DFT results

Ga3PAs2 (#119) was studied in PBEsol, where its lattice parameter a equals 3.954 Å, its cell parameter along the c axis equals 16.73 Å, its calculated density equals 4.951 g/cm^3 and its mean nearest-neighbour distance equals 2.410 Å.
Bi3Se4 (#166) (+0.8% uniaxial strain along [1-100]) was studied in GFN1-xTB (tight binding), where its energy difference ΔE with respect to the unstrained lattice equals -9.857 meV/atom and its uniaxial stress (+ tensile, − compressive) equals -1.804 GPa.
Mg2Cd (#225) was studied in PBEsol, where its average volume per atom equals 24.6 A^3/atom.
Within r2SCAN, HfSnO4 (R-3m) is found to have an average volume per atom of 10.8 A^3/atom.
Within PBEsol, TaW (Cmmm) (+2.4% biaxial strain in the (001) plane, other dimensions held) is found to have a mean nearest-neighbour distance of 2.790 Å, a shortest Ta–neighbor distance in the first coordination shell of 2.790 Å and a longest Ta–neighbour distance in the first coordination sphere of 2.855 Å.
alpha-quartz SiO2 (P3221) (-1% uniaxial strain along [0001]) was studied in PBEsol, where its average transverse strain equals 0.129 %.
DyCoSi4 (#55) was studied in PBE, where its lattice parameter a equals 7.210 Å, its lattice parameter b equals 16.09 Å and its cell parameter along the c axis equals 3.607 Å.
MgGaCH (#123) (on the lattice of MgAlCH) was studied in rSCAN, where its DOS near EF (about ±0.2 eV) equals 0.106 states/eV per atom.
Within PBEsol, CaBeO4 (#14) is found to have a bulk modulus of 135 GPa.
Mg4Zn3O7 (#166) was studied in PBEsol, where its formation enthalpy equals -2.21 eV atom⁻¹.
NbSiC2 (#156) (-1.6% biaxial strain in the (0001) plane) was studied in PBE, where its average volume per atom equals 12.1 A^3/atom.
Within PBEsol, LaYAl2O6 (#155) (+1.2% uniaxial strain along [0001]) is found to have a lattice parameter a of 5.309 Å, a cell parameter along the c axis of 13.03 Å, a calculated density of 5.916 g/cm^3, a mean nearest-neighbour distance of 1.989 Å, a shortest La–neighbor distance in the first coordination shell of 2.390 Å and a longest La–neighbour distance in the first coordination sphere of 2.390 Å.
WMn (#65) was studied in PBE, where its total magnetic moment per atom equals 0.62 Bohr magnetons per atom.
Within revPBE, GeSn2N4 (#122) is found to have a calculated lowest direct band-gap energy E_dir of 0.434 eV.
Within PBE, PtAuSn8 (C222) (-1.2% biaxial strain in the (010) plane) is found to have a lattice parameter a of 6.555 Å, a lattice parameter b of 11.93 Å, a cell parameter along the c axis of 6.486 Å, a calculated density of 8.784 g/cm^3, a mean nearest-neighbour distance of 2.838 Å and a shortest Au–neighbor distance in the first coordination shell of 2.903 Å.
La2Cr2O7 (#9) was studied in PBE+U, where its formation enthalpy equals -2.88 eV atom⁻¹.
TiGeSi4N8 (#216) was studied in GFN1-xTB (tight binding), where its bulk modulus equals 198 GPa.
B20 NiSi (P213) (+0.8% biaxial strain in the (001) plane) was studied in PBE, where its DOS near EF (about ±0.2 eV) equals 0.342 states/eV per atom, its energy difference ΔE with respect to the unstrained lattice equals 0.885 meV/atom and its avg. in-plane stress (+ = tension) equals 1.295 GPa.
In3AlP2As2 (Pmm2) (-1.5% biaxial strain in the (001) plane) was studied in PET-OMat-S (machine-learned potential), where its average volume per atom equals 26.0 A^3/atom.
BaSrMn2O6 (#187) (-2.4% uniaxial strain along [1-100]) was studied in MACE-MPA-0 (machine-learned potential) (remark: not the ground state), where its average volume per atom equals 13.6 A^3/atom.
Within r2SCAN, Ru3IrO8 (#65) (-2% biaxial strain in the (010) plane) (remark: doubtful) is found to have a longest O–neighbour distance in the first coordination sphere of 1.995 Å.
In experiments on KBr (Fm-3m) at ambient pressure, a = 6.586 Å. In experiments on KBr (rocksalt, Fm-3m) at ambient pressure, the density is 2.75 g/cm³. Within r2SCAN, rock-salt KBr (Fm-3m) (at 3 GPa) is found to have a lattice parameter a of 6.320 Å, a calculated density of 3.132 g/cm^3, a mean nearest-neighbour distance of 3.160 Å, a shortest K–neighbor distance in the first coordination shell of 3.160 Å, a longest K–neighbour distance in the first coordination sphere of 3.160 Å and a volume strain εV of -12.54 %.
ZrZn2Ge (#123) was studied in PBE, where its average volume per atom equals 16.8 A^3/atom.
GeSi2O6 (#5) (+2% uniaxial strain along [001], other dimensions held) was studied in optB88-vdW, where its calculated energy gap equals 4.66 eV.
Sr2RuSnO6 (#87) (-1.6% uniaxial strain along [001]) was studied in PBEsol, where its total magnetic moment per atom equals 0.20 Bohr magnetons per atom.
Within PBE0@PBE, zinc-blende tin monocarbide (#216) is found to have a calculated energy gap of 2.11 eV.
Within WC, ThHg2 (#194) (-1.2% biaxial strain in the (10-10) plane) is found to have a calculated energy gap of 0.00 eV.
HfSnSi2O8 (#65) was studied in PET-MAD-S 1.6+D3(BJ) (machine-learned potential), where its energy difference ΔE with respect to the Immm ordered configuration equals 0.641 meV/atom.
Within PET-OMAD-S (machine-learned potential), TaW6Mo (#10) (-1% biaxial strain in the (001) plane) is found to have an average volume per atom of 15.7 A^3/atom.
ReMoO6 (P4/mmm) (+2% biaxial strain in the (001) plane) was studied in PBEsol, where its average volume per atom equals 14.0 A^3/atom.
Within PBEsol, W2Mo2BP (#4) is found to have a calculated energy gap of 0.00 eV.
Measurements on unstrained ZrOS (P213) find a volume of 15.40 Å³/atom (diffraction). tetragonal zirconium oxide sulfide (-1% uniaxial strain along [110]) was studied in PBEsol, where its average volume per atom equals 13.4 A^3/atom.